First-principles data

crystal; symmetry; system; functional; remark; result; measured
HfTe₂; No. 164; -; PBE+D3(BJ); -; "D(E) averaged from about 0.2 eV below to about 0.2 eV above E_F 0.295 states/eV per atom; avg. Fermi velocity v_F 5.143 10⁵ m/s"; -
ordered Hf₀.₂Zr₀.₈O₂; No. 87; biaxially strained by +0.75% in the (001) plane; DFT-PBEsol; -; V/N 10.9 Å3/atom; -
rosiaite-type SrSb₂O₆; -; -; DFT-PBEsol; -; V/N 14.5 Å3/atom; volume 14.35 Å³/atom (294 K, diffraction)
RuZr₂N₃; No. 164; -; PET-OMAD-S (machine-learned potential); -; bulk modulus B 258 GPa; -
ordered Sc₀.₂₅Al₀.₂₅Ga₀.₅N; No. 160; biaxially strained by +1.6% in the (0001) plane; PET-MAD-S 1.6 (machine-learned potential); -; "ΔE vs. the undeformed cell 8.754 meV/atom; mean in-plane normal stress in the tension-positive convention 8.957 GPa"; -
cubic BaF2; Fm-3m; -; GW (G0W0 from PBE); -; calculated energy band gap 9.49 eV; band gap 11.0 eV (cubic fluorite)
L12 Ni₃Al; -; -; DFT-r2SCAN; -; magnetic moment per atom 0.22 μB/atom; saturation moment per atom 0.0563 μB (magnetization measurement)
Co2PdNi2; R-3m; +2% biaxial strain in the (0001) plane; DFT (LDA); -; "D(E) averaged from about 0.2 eV below to about 0.2 eV above E_F 1.303 states/eV per atom; spin polarisation near the Fermi level -74.42 %; largest local spin magnetic moment μ_spin 1.824 μ_B"; -
Al4Ga2PNAs4; C222; -; GFN1-xTB (tight binding); -; bulk modulus B 67 GPa; -
TiSnSe4; P3m1; -; B3PW91; doubtful: the step to a band edge, which was taken from another method's bands, may not hold here; calculated energy band gap 0.92 eV; -
SiC; No. 186; biaxially strained by +1.6% in the (0001) plane; PET-OMAD-S (machine-learned potential); -; "ΔE vs. the undeformed cell 9.134 meV/atom; mean in-plane normal stress in the tension-positive convention 8.575 GPa"; -
luzonite-type In3GaAs4; P-43m; -1.5% uniaxial strain along [110]; DFT (LDA); -; V/N 25.9 Å3/atom; -
LaZnSn; No. 46; -; DFT-PBEsol; -; D(E) averaged from about 0.2 eV below to about 0.2 eV above E_F 0.588 states/eV per atom; -
ordered YIn₀.₅Ga₀.₅O₃; No. 187; biaxially strained by -0.5% in the (10-10) plane; DFT-PBEsol; -; "lattice constant c 11.75 Å; mass density 5.803 g/cm^3; ⟨d_NN⟩ 2.054 Å; shortest In nearest-neighbour distance 2.073 Å; d_max from In to its first coordination shell 2.117 Å; strain perpendicular to the (10-10) plane 0.522 %"; -
α-cristobalite-like CO₂; -; at 4 GPa; DFT-PBE; -; V/N 7.6 Å3/atom; CO2 (Pa-3) at ambient pressure: volume 14.82 Å³/atom (150 K, diffraction)
PbFe₂HfO₆; No. 155; -; DFT-r2SCAN; "not the ground state; doubtful: it includes the strain energy of another functional's geometry"; formation energy -1.99 eV atom⁻¹; -
CuAu-type NiPt; -; -; MEAM (force field); -; V/N 13.0 Å3/atom; -
VSnSe₄; No. 164; without spin polarization; rSCAN; doubtful: it includes the strain energy of another functional's geometry; ΔE with respect to the FM-initialized state 354.3 meV per V atom; -
ScFe₄Si₂; No. 136; -; DFT-PBE; -; V/N 12.7 Å3/atom; -
LaScO₃; No. 167; at 3 GPa; DFT-PBEsol; -; V/N 12.8 Å3/atom; LaScO3 (Pnma) at ambient pressure: volume 13.31 Å³/atom (diffraction)
Co₆Cu; No. 166; biaxially strained by +2% in the (0001) plane; r2SCAN+rVV10; -; calculated energy band gap 0.00 eV; -
In4GaAlP6; P3m1; -; HSE06@PBE; -; calculated E_g (direct) 1.442 eV; -
WSe₃; No. 191; -; DFT-r2SCAN; -; D(E) averaged from about 0.4 eV below to about 0.4 eV above E_F 0.658 states/eV per atom; -
Ti₃Pb; No. 194; biaxially strained by +2.4% in the (0001) plane; SevenNet-0 (machine-learned potential); -; V/N 19.2 Å3/atom; -
VNbAs₂Cl₂; No. 10; -; DFT-PBEsol; -; "lattice constant a 5.910 Å; lattice parameter b 3.269 Å; lattice constant c 6.479 Å; mass density 5.309 g/cm^3; ⟨d_NN⟩ 2.446 Å; conventional unit-cell parameter β 114.4 degrees"; -
FeCo2Ni; Pmmm; -; DFT-PBEsol; -; "mass density 9.098 g/cm^3; ⟨d_NN⟩ 2.458 Å; lattice constant a 2.464 Å; lattice parameter b 3.472 Å; lattice constant c 4.959 Å; mean distance d_avg of the 12 nearest atoms from the Ni site 2.462 Å"; -
ringwoodite (Mg₂SiO₄); -; -1.6% strain applied along the [110] axis; HSE06@PBE; -; calculated energy band gap 6.94 eV; unstrained Mg2SiO4 (forsterite, Pnma): band gap 7.8 eV
fluorite-type LaH₂; No. 225; +1.5% strain applied along the [001] axis; PBE+D3(BJ); -; lowest optical phonon frequency at Γ (imaginary shown as negative) 829.6 cm^-1; -
WPb₂; No. 180; biaxially strained by +2% in the (0001) plane; EAM (force field); -; V/N 26.5 Å3/atom; -
Li₄PCl; No. 166; biaxially strained by -1% in the (0001) plane; r2SCAN0; -; calculated energy band gap 2.38 eV; -
ordered Mg₀.₅Zn₀.₅O; No. 156; biaxially strained by -1% in the (0001) plane; rigid-ion Morse (force field); -; V/N 11.8 Å3/atom; -
cubic AlLaO₃; No. 221; +1% strain applied along the [110] axis; DFT-PBEsol; -; V/N 10.8 Å3/atom; unstrained AlLaO3 (Pm-3m): volume 11.11 Å³/atom (diffraction)